MoO₆TaTi in P3̄1c, No. 163 (-3% axial strain in the [112̄0] direction) was studied in HSE, where its maximum local spin moment equals 2.504 μB.
Within TM, CGe₄Si₄Sn in I4̄m2, No. 119 (+4.5% shear, axes [110] and [001]) is found to have a mean density of states in a window of roughly ±0.2 eV centred on EF of 0.173 states/eV per atom.
Within CHGNet 0.3.0 (machine-learned potential), FeMnNi₄Pt₂ in Pmm2, No. 25 (biaxially strained by +1.6% in the (001) plane) is found to have a strain energy per atom of 1.655 meV per atom and a mean in-plane stress (negative in compression) of 1.309 GPa.
FeGa3 in P42/mnm (+2.25% shear strain between [100] and [001]) was studied in GGA-PBEsol, where its average electron effective mass equals 0.89 m₀.
Within r²SCAN, Sn5Ge2Si3 in R3m is found to have an a-axis length of 4.282 Å, a lattice parameter c of 52.61 Å, a crystallographic density Dx of 4.908 g/cc and a mean nearest-neighbour (NN) spacing of 2.541 Å.
Within r2SCAN+D3(BJ), H₄Pb in I4̄3m, No. 217 (remark: doubtful) is found to have a reciprocal of the direction-averaged inverse hole effective mass of 0.781 m₀.
WFe2Ni in P4/mmm was studied in GGA-PBEsol, where its formation enthalpy equals 0.0 eV per atom.
As₄BiGaIn₄ in R3m, No. 160 was studied in LDA (remark: doubtful: it includes the strain energy of another functional's geometry), where its formation enthalpy equals -0.2 eV per atom.
Within GGA-PBEsol, CrRuSb₂ in Pmc2₁, No. 26 (↑↑ spin arrangement) is found to have an a-axis length of 3.873 Å, a b-axis lattice constant of 6.441 Å, a lattice parameter c of 5.897 Å, a crystallographic density Dx of 8.952 g/cc and a mean nearest-neighbour (NN) spacing of 2.603 Å.
HfFe4Ag in F-43m was studied in r²SCAN, where its mean density of states in a window of roughly ±0.2 eV centred on EF equals 0.433 states/eV per atom, its spin polarisation near the Fermi level equals -21.42 %, its GH equals 83.67 GPa, its polycrystalline Young's modulus (Hill) equals 212.2 GPa, its C11 equals 236.7 GPa and its C12 equals 110.0 GPa.
BiLu₅Se₄ in Immm, No. 71 was studied in r²SCAN, where its formation enthalpy equals -1.6 eV per atom.
Within r²SCAN, ordered In₀.₄Ga₀.₆As₀.₂Sb₀.₈ in R3m, No. 160 is found to have an a-axis length of 4.393 Å, a lattice parameter c of 53.89 Å, a crystallographic density Dx of 5.534 g/cc and a mean nearest-neighbour (NN) spacing of 2.633 Å.
Within r²SCAN, GdC₂ (gadolinium dicarbide) in C2/c, No. 15 is found to have a formation enthalpy of -0.4 eV per atom. As measured, GdC2 (I4/mmm) has a formation enthalpy of -101.2 kJ/mol, or -0.3496 eV/atom (298 K, solid-state galvanic cell).
Within v2-sregTM, Br3F in Cmc21 (remark: doubtful) is found to have an average electron effective mass of 1.00 m₀.
Within HSE, As₂CdRb₄ in R3̄m, No. 166 (using the K₄CdAs₂ cell parameters) is found to have a mean nearest-neighbour (NN) spacing of 3.010 Å and a d_avg (Rb site to first-shell neighbours) of 3.741 Å.
CuTe₈V₄ in F4̄3m, No. 216 was studied in mBEEF, where its magnetization M equals 0.5 μB per atom.
Within GGA-PBEsol, ZnNbVO6 in Cm (-2% uniaxial strain along [100]) is found to have a reciprocal of the direction-averaged inverse hole effective mass of 1.427 m₀, a strain energy per atom of 1.993 meV per atom and a σ_uniaxial (tensile > 0) of -2.537 GPa.
Within r²SCAN, SnGe4Si7 in Cm is found to have a reciprocal of the direction-averaged inverse hole effective mass of 0.193 m₀.
YIr2In in P63/mmc (+1.5% uniaxial strain along [1-100]) was studied in r²SCAN, where its V/N equals 20 A^3/atom.
PdTe in Fm-3m was studied in optB88-vdW, where its bulk modulus B0 equals 89 GPa.
Within rVV10, C₁₂H₁₀Br₂ZnN₂O₄ in P1̄, No. 2 (using the C₁₂H₁₀Cl₂ZnN₂O₄ cell parameters) is found to have an average electron effective mass of 2.81 m₀.
CsCl-type AlIr (+3% axial strain in the [110] direction) was studied in MS1 (remark: doubtful), where its mean density of states in a window of roughly ±0.2 eV centred on EF equals 0.378 states/eV per atom.
Within GGA-PBEsol, Cs2PtF6 in Fm-3m (on the lattice of Cs2NiF6) (remark: doubtful; without LO-TO splitting) is found to have a maximum zone-center phonon frequency (no LO-TO splitting) of 576 cm⁻¹. Experimentally, unstrained Cs2PtF6 (P-3m1) has a highest zone-centre phonon of 590.7 cm⁻¹ (low-temperature Raman).
AgAlC₂Nb₄ in P6̄m2, No. 187 was studied in PET-OMat-S (machine-learned potential) (remark: without LO-TO splitting), where its maximum zone-center phonon frequency (no LO-TO splitting) equals 639 cm⁻¹.
Within WC, Al₅CoMn₄ in P4/mmm, No. 123 (biaxially strained by +1% in the (001) plane) is found to have a mean density of states in a window of roughly ±0.2 eV centred on EF of 0.487 states/eV per atom, a spin polarisation near the Fermi level of -31.14 % and a maximum local spin moment of 2.402 μB.
Within TASK, wurtzite ZnO in P63mc is found to have a reciprocal of the direction-averaged inverse hole effective mass of 0.790 m₀. Experimentally, it has a hole mass of 0.6 m_e (wurtzite, 298 K).
GdCdAsO in P4/nmm (-1.6% biaxial strain in the (001) plane) was studied in r2SCANh, where its maximum local spin moment equals 6.782 μB.
Within LDA, bcc elemental chromium (biaxially strained by +0.5% in the (001) plane) is found to have a mean density of states in a window of roughly ±0.2 eV centred on EF of 0.683 states/eV per atom, an average band velocity magnitude at EF of 5.474 10⁵ m/s, a strain energy per atom of 1.062 meV per atom and a mean in-plane stress (negative in compression) of 3.087 GPa.
Within rev-vdW-DF2, S₈TaV₂W in Pmm2, No. 25 (spin-unpolarized) is found to have a V/N of 18 A^3/atom.
Sc2MnCuSi4 in Amm2 was studied in SevenNet-l3i5 (machine-learned potential), where its frequency of the lowest Γ-point optical mode (negative values denote imaginary frequencies) equals 70.53 cm⁻¹.
Al₃Co₄W in I4/mmm, No. 139 was studied in SevenNet-l3i5 (machine-learned potential) (remark: without LO-TO splitting), where its maximum zone-center phonon frequency (no LO-TO splitting) equals 282 cm⁻¹.
SrZnC2O6 in R-3 was studied in PBEsol+D3, where its average electron effective mass equals 1.03 m₀.